Calculated properties

formula & symmetry & method & result & experimental value \\
\hline
TaZn2N3 & R-3m & HSE06 & theoretical least direct gap 1.42 eV; density 8.42 g/cm³; energy above competing phases 103 meV/atom & - \\
As4O6 & R3c & HSE06+D3 & volume 17.1 Å³/atom & As4O6 (P21/c): volume = 15.41 Å³/atom (diffraction) \\
MnNaSi2O6 clinopyroxene & - & r²SCAN+U+rVV10 & largest atomic moment 3.33 μB; magnetisation 0.44 T; lead of parallel spins over the best other order 1 meV per magnetic atom & - \\
Ag2Na4S3 & C2 & r²SCAN & energy of formation -0.93 eV/atom & - \\
C3H2N2Cl12 & P1 & r²SCAN+D4 & volume 23.1 Å³/atom & - \\
PbTl4Se3 & I4/mcm & r²SCAN & density 8.99 g/cm³; energy above competing phases 24 meV/atom; cohesive energy 2.82 eV/atom & PbTl4Se3 (tetragonal, P4/ncc): density = 9.067 g/cm³ (calculated from lattice parameters, X-ray) \\
IrThI & P4/nmm & r²SCAN & volume 30.6 Å³/atom & - \\
LuMn5Sb6 & R-3 & r²SCAN & theoretical band gap 0.00 eV & - \\
CrTl2Br4 & P4/mmm & r²SCAN+U+rVV10 & density 5.46 g/cm³; energy above competing phases 44 meV/atom & - \\
Be3P2 & I4_1/acd & r²SCAN+rVV10 & volume 13.2 Å³/atom & - \\
ordered ReTe0.5Se1.5 & P-1 & optB86b-vdW & volume 22.2 Å³/atom & - \\
NbCoCl6 & R3 & r²SCAN+U+rVV10 & net moment 0.25 μB/atom & - \\